| Crystal | Space group | experiment | Method | Result |
|---|---|---|---|---|
| PbCO3 | R3m | - | MACE-MPA-0 (machine-learned potential) | lowest zone-center optical phonon frequency (negative if imaginary) 78.39 1/cm |
| CuAu-type NiPt | - | Ni0.5Pt0.5 (alloy, Fm-3m): ordered moment = 0.28 μB (for Ni, magnetic diffuse neutron scattering) | TPSS | D(E) averaged from about 0.2 eV below to about 0.2 eV above E_F 1.302 states/eV per atom; Fermi-surface average of v_F 3.473 10⁵ m/s; spin polarization P close to the Fermi level -60.17 %; largest single-site spin moment (m_max) 0.779 μB |